Calculated properties

Calculations on Ca2AsCl (space group P3m1) with GGA-PBEsol yield a conduction-band effective mass of 0.32 m_0. Calculations on defect chalcopyrite Ga₂CdSe₄ (space group I4̄) with GGA-PBE yield a conduction-band effective mass of 0.14 m_0. Experiment gives Ga2CdSe4 (I-4) an electron mass of 0.14 m_e (single crystal, 13 K, analysis of measured exciton spectra). Calculations on Pb2ZrTiO6 (space group P4/mmm) (at 4.5 GPa) with WC (remark: doubtful) yield a conduction-band effective mass of 0.73 m_0. With TPSS, we obtain for SnTiS₄ (space group P3̄m1) a conduction-band effective mass of 0.67 m_0. Calculations on alpha-CdSO4 (space group Pmn21) (+3% biaxial strain in the (100) plane, other dimensions held) with GGA-PBE yield a conduction-band effective mass of 0.44 m_0. Calculations on AlScO₃ (space group R3̄) (external pressure of 4.5 GPa) with GGA-PBEsol yield a conduction-band effective mass of 2.42 m_0. Calculations on MgPbLi₂P₂O₈ (space group P3̄) (ε_[112̄0] = +0.8%, uniaxial) with DFT-LDA (remark: doubtful) yield a conduction-band effective mass of 0.71 m_0. Calculations on ordered Ga₀.₅Al₀.₅P₀.₈₇₅As₀.₁₂₅ (space group P3m1) (ε_[0001] = -1%, uniaxial) with PBE+D3(BJ) (remark: doubtful) yield a conduction-band effective mass of 0.33 m_0.